First-principles data

Compound	Symmetry	Method	Computed band gap [eV]	lab value
cubic Ge1 Pd1 Ti1	F-43m, No. 216	DFT-HSE06	0.97	-
Na2HfSe3	C2/m	DFT-HSE06	2.43	-
alpha-CaAlF5	C2/c, No. 15	DD-r2SCANH	13.75	-
rhombohedral As3 La1 Mg3	R3m, No. 160	DFT-HSE06	1.15	-
tetragonal Cs2 H4 Pd1	P4_2/mnm, No. 136	DFT-HSE06	4.19	-
monoclinic Gd3 In1 O6	C2/m, No. 12	DFT-r2SCAN	3.43	-
tetragonal Hg1 Sn1 Te1 Zr1	P4/nmm, No. 129	DFT-r2SCAN	0.00	-
cubic Cl6 In2 Pt1	Fm-3m, No. 225	DFT-HSE06	1.73	-
SrCoN	Cmcm	DFT-r2SCAN	0.34	-
tetragonal Ba1 Te2	I4/mcm, No. 140	DFT-HSE06	1.13	-
tetragonal Cu1 O2 Rb5 S1	P4/mmm, No. 123	DFT-HSE06	2.36	-
NaInS2	R-3m	DFT-HSE06	2.83	band gap 2.3 eV
hexagonal C1 Pt1 Zr2	P6_3/mmc, No. 194	DFT-r2SCAN	0.00	-
tetragonal Cu2 Na1 S4 Sb1	I-42m, No. 121	DFT-HSE06	1.63	-
rhombohedral YOF	R-3m, No. 166	DFT-HSE06	6.65	band gap 7.2 eV (powder)
TlCaI3	Imma	HSEsol	3.61	-
matlockite (PbClF)	P4/nmm	an optimally tuned hybrid with spin-orbit coupling	5.12	band gap 5.2 eV (single crystal, reflection spectroscopy)
trigonal Ag3 C6 K1 Mn1 N6	P312, No. 149	DFT-r2SCAN	1.97	-
RbH2AsO4	I-42d	DFT-r2SCAN	5.07	-
hexagonal Ca5 Sb3	P6_3/mcm, No. 193	DFT-PBE	0.00	-
NaSbN2	R-3m	DFT-HSE06	2.85	-
vacancy-ordered double perovskite Rb2PdBr6	Fm-3m, No. 225	an optimally tuned hybrid with spin-orbit coupling	2.01	-
orthorhombic Cl1 N1 Zn2	Pna2_1, No. 33	DFT-HSE06	3.54	band gap 3.21 eV
rhombohedral Au1 Ba2 P1	R-3m, No. 166	DFT-HSE06	1.19	-